DFT (PBE) gives potassium tetrafluoroargentate (I4/mcm) a volume of 18.1 Å³/atom. When it is measured, the volume is 16.46 Å³/atom (diffraction).

DFT (PBE) gives matlockite-type SrClF (P4/nmm) a formation energy of -3.26 eV/atom.

r2SCAN+U gives AgNiF3 (R-3) (remark: the magnetic order is undecided) a largest atomic moment of 1.74 μB, a magnetisation of 0.35 T and a lead of parallel spins over the best other order of 0.0 meV per magnetic atom.

an optimally tuned hybrid (PBE-based, with a spin-orbit correction) gives RbNbTeO6 (Imma) a theoretical excess of the least direct gap over the band gap, by the optimally tuned hybrid of 0.30 eV.

r2SCAN meta-GGA predicts that γ-silver sulfoiodide has a formation energy of -0.17 eV/atom.

r2SCAN meta-GGA gives Ti2WB2P2 (P6_3/mmc) (NM calculation) a volume of 12.0 Å³/atom.

r2SCAN+rVV10 predicts that Mg3PoSe2 (Cc) has a volume of 29.1 Å³/atom.

HSEsol predicts that thallium gallium selenide (I4/mcm) has a formation energy of -0.65 eV/atom.

HSE06 hybrid DFT gives Li2GeP2 (I-42d) a net magnetic moment of 0.00 μB/atom.

r2SCANh predicts that AgAlS2 (P3m1) has a theoretical least direct gap of 3.02 eV, a density of 4.51 g/cm³ and an energy above competing phases of 77 meV/atom. Measurements on AgAlS2 (I-42d) find a band gap of 3.13 eV (single crystal, room-temperature gap). Measurements on AgAlS2 (chalcopyrite, I-42d) find a density of 3.94 g/cm³.

r2SCAN meta-GGA predicts that potassium hexachloromanganate(IV) (Fm-3m) has a volume of 25.3 Å³/atom. When it is measured, the volume is 24.92 Å³/atom (diffraction).

r2SCAN meta-GGA gives FeZrO3F2 (C2/c) a net magnetic moment of 0.00 μB/atom.

r2SCAN+rVV10 gives KOH·2H2O (I4mm) a volume of 8.6 Å³/atom.

r2SCAN linear response, Monte Carlo gives MnFeGaO4 (Imma) (transition: Curie) a Curie temperature by linear response of 666 K. Experiment gives MnFeGaO4 (spinel, Fd-3m) a Curie temperature of 223 K.

r2SCAN meta-GGA gives YNiPt4 (R3m) a density of 15.58 g/cm³, an energy above competing phases of 95 meV/atom, a cohesive energy of 5.90 eV/atom and a states at Fermi level of 0.76 per eV per atom.

HSE06 hybrid DFT predicts that Ba2Pa2O7 (I4/mmm) has a theoretical least direct gap of 5.12 eV.

r2SCAN+U fit to orders, Monte Carlo predicts that Cr3MoO8 (P2) (transition: Curie) has a Curie temperature by the fit to orders of 245 K.

r2SCAN meta-GGA gives KLaNbMoO6 (P63/mmc) a formation energy of -2.78 eV/atom.

r2SCAN meta-GGA gives the (041) surface of MoBe (Cmcm) a surface energy of 3.38 J/m2.

r2SCAN meta-GGA predicts that SrRu2Ge2 (I4/mmm) has a density of 7.50 g/cm³, an energy above competing phases of -101 meV/atom and a states at Fermi level of 0.36 per eV per atom.

r2SCAN+U gives K4Ba3V4O15 (R-3m) a formation energy of -2.64 eV/atom.

r2SCAN meta-GGA gives FePd2Cd (I4/mmm) a net magnetic moment of 0.94 μB/atom.

r2SCAN+U predicts that Li2AlCrO4 (Pc) has a theoretical least direct gap of 3.62 eV.

r2SCAN meta-GGA predicts that EuIrIn4 (Cmcm) has a density of 9.37 g/cm³, an energy above competing phases of 12 meV/atom, a cohesive energy of 3.64 eV/atom and a states at Fermi level of 0.51 per eV per atom.

HSE06 hybrid DFT predicts that Hf2O (P-3m1) has a theoretical band gap of 0.00 eV.

DFT (PBE) gives double perovskite Ca2CrWO6 a density of 5.96 g/cm³, an energy above competing phases of 35 meV/atom, a cohesive energy of 6.01 eV/atom and a states at Fermi level of 0.22 per eV per atom.

r2SCAN meta-GGA predicts that La5As3Te (P6_3/mcm) has a volume of 28.9 Å³/atom.

DFT (PBE) gives Ir3Sn7 (Im-3m) a volume of 21.5 Å³/atom. As measured, it has a volume of 20.45 Å³/atom (diffraction).

HSE06 hybrid DFT predicts that strontium dioxide (Pa-3) has a theoretical band gap of 5.25 eV.

r2SCAN+rVV10 predicts that KSnSb (P6_3mc) has a volume of 35.9 Å³/atom. As measured, it has a volume of 35.89 Å³/atom (diffraction).

HSE06 hybrid DFT gives lithium calcium hexafluoroaluminate (LiCAF) a theoretical least direct gap of 10.26 eV. Experiment gives it a band gap of 12.65 eV (Li2ZrF6 type).

r2SCAN meta-GGA predicts that Eu2BeZnSi2 (P-6m2) has a largest atomic moment of 6.76 μB, a magnetisation of 1.31 T, a size of the spin polarisation at Fermi level of 92 % and a lead of parallel spins over the best other order of 22 meV per magnetic atom.